Calculated properties

At the MACE-MPA-0 (machine-learned potential) level, Zn₃SO₂ (space group #6) shows a volume of 14.6 Å³/atom.
According to DFT-PBEsol, ZnTaVO₆ (space group #1) (remark: doubtful) has a hole mass (harmonic mean over directions) of 3.233 m_e.
According to DFT-PBEsol, Ga3AlBN5 (space group R3m) has an elastic constant C13 of 102.0 GPa, an elastic constant C33 of 486.1 GPa, an elastic constant C44 of 92.68 GPa, a Poisson's ratio (Hill average) of 0.368 and a Vickers hardness (empirical estimate) of 9.068 GPa.
At the SOGGA11-X level, CaH₄O₂BrCl (space group #8) shows a theoretical smallest direct gap of 7.764 eV.
At the AM05 level, ScMnPt₂ (space group #139) (keeping the TiMnPt₂ lattice) shows a density of states within about 0.2 eV of the Fermi level of 0.539 states/eV per atom, a mean Fermi velocity of 3.952 10⁵ m/s, a spin polarisation near the Fermi level of -45.28 % and a largest spin moment on one atom of 3.585 μB.
At the DFT-HSE06 level, LaHf2Al4 (space group I4/mmm) shows a formation energy of -0.41 eV/atom.
According to DFT-HSE06, Hf₂Au₃ (space group #129) has a formation energy of -0.59 eV/atom.
At the MACE-MPA-0 (machine-learned potential) level, PdNiSi2 (space group Cm) shows a formation energy of -0.36 eV/atom.
At the PET-MAD-S 1.6 (machine-learned potential) level, LiCaAs (space group #187) shows a formation energy of -1.08 eV/atom.
According to PET-MAD-S 1.6 (machine-learned potential), ordered BaZn₂Al₀.₅Ga₀.₅Sn (space group #38) (remark: without LO-TO splitting) has a highest zone-center phonon of 253 cm-1.
At the DFT-PBEsol level, Cs₂HgSiSe₄ (space group #82) (remark: without LO-TO splitting) shows a highest zone-center phonon of 396 cm-1.
At the DFT-PBEsol level, MgGa₂GeN₄ (space group #25) shows an elastic Debye temperature of 605.1 K.
According to DFT-r2SCAN, Ta₄Nb₂C₃ (space group #156) has a lattice constant a of 3.118 Å, a lattice constant c of 14.87 Å, a density of 12.54 g/cm³ and a mean distance to the nearest neighbour of 2.190 Å.
At the DFT-PBEsol level, ordered In₀.₇₅Ga₀.₂₅P (space group #115) shows a lowest optical phonon at the zone centre (negative if imaginary) of 58.51 cm⁻¹, a mean lattice thermal conductivity at 300 K of 36.29 W/(m K), a lattice thermal conductivity across the c axis at 300 K of 38.55 W/(m K), a lattice thermal conductivity along the c axis at 300 K of 31.79 W/(m K) and a mean lattice thermal conductivity at 300 K with a single isotope of each element of 36.92 W/(m K).
Experiment gives Pt (Fm-3m) a volume of 15.08 Å³/atom (diffraction). At the DFT-r2SCAN level, fcc platinum shows a volume of 15.3 Å³/atom.
In the lab, unstrained ZnS (β, zincblende, F-43m) shows a band gap of 3.84 eV. At the DSH level, 15R-ZnS (space group R3m) (-3% uniaxial strain along [1-100]) shows a theoretical smallest direct gap of 3.958 eV.
According to SCAN, RhAg₂Ga (space group #123) has a density of states within about 0.2 eV of the Fermi level of 0.220 states/eV per atom and a mean Fermi velocity of 6.660 10⁵ m/s.
At the DFT-PBEsol level, Ga₂Al₂BP₅ (space group #160) shows a formation energy of -0.32 eV/atom.
At the SevenNet-l3i5 (machine-learned potential) level, ordered Cs₀.₅Rb₁.₅CuO₂ (space group #38) shows a bulk modulus of 22 GPa.
At the optB88-vdW level, ordered Ba₀.₅Sr₀.₅LuSe₃ (space group #8) (remark: doubtful: it includes the strain energy of another functional's geometry) shows a formation energy of -1.82 eV/atom.
According to rev-vdW-DF2, ordered MoS₀.₅SeTe₀.₅ (space group #156) (keeping the Sn₂SSe₂Te lattice) has a density of states within about 0.2 eV of the Fermi level of 0.688 states/eV per atom, a spin polarisation near the Fermi level of 38.76 % and a largest spin moment on one atom of 1.917 μB.
According to AM05, Mn2ReFeB4 (space group Pm) has a density of states within about 0.4 eV of the Fermi level of 0.611 states/eV per atom, a spin polarisation near the Fermi level of -15.47 % and a largest spin moment on one atom of 2.174 μB.
According to DFT-r2SCAN, NbW₂Au₃ (space group #123) (keeping the NbW₂Ir₃ lattice) has a density of states within about 0.2 eV of the Fermi level of 0.876 states/eV per atom, a Drude plasma energy (mean over directions) of 6.534 eV, a Drude plasma energy (in the basal plane) of 7.180 eV, a resistivity times mean free path, ρλ (mean over directions) of 6.665 10⁻¹⁶ Ω m² and a resistivity times mean free path, ρλ (in the basal plane) of 5.164 10⁻¹⁶ Ω m².
At the DFT-PBEsol level, ZrGe₅O₃ (space group #157) shows a formation energy of -0.73 eV/atom.
Experimentally, FeV (Pm-3m) has an ordered moment of 0.91 μB (for Fe, ordered alloy, average Fe moment). At the DFT (LDA) level, FeV (space group #221) shows a density of states within about 0.2 eV of the Fermi level of 1.491 states/eV per atom, a mean Fermi velocity of 2.649 10⁵ m/s, a spin polarisation near the Fermi level of 57.00 % and a largest spin moment on one atom of 0.711 μB.
According to WC, AuCrS₂ (space group #166) (biaxially strained by -2% in the (10-10) plane) has a largest spin moment on one atom of 2.834 μB.
At the PET-OMat-S (machine-learned potential) level, Cu7AgO4 (space group C2/m) (remark: doubtful: the cell and its end members may not have kept one structure) shows an energy of mixing from Cu2O and Ag2O in the Cmcm structure of 1.364 meV/atom.
Experimentally, Mg0.25Zn0.75Te (alloy, F-43m) has a band gap of 2.4 eV (UV-vis-NIR transmittance). According to DFT-HSE06, ordered Mg₀.₂₅Zn₀.₇₅Te (space group #215) has a theoretical band gap of 2.32 eV.
According to PBEsol+DMFT, WMoVCrC₂ (space group #99) (keeping the NbMoVCrC₂ lattice) has a theoretical band gap of 0.00 eV.
At the DFT-PBEsol level, Y4Se3S3 (space group Pmc21) (on the lattice of La4Se3S3) (remark: doubtful) shows a mean electronic relative permittivity of 8.395 and a long-wavelength refractive index (mean over directions) of 2.897.
At the OFR2 level, ZrGeSb (space group #129) shows a theoretical band gap of 0.00 eV.
At the GAM level, RbBe₄As₃ (space group #123) shows a formation energy of 0.25 eV/atom.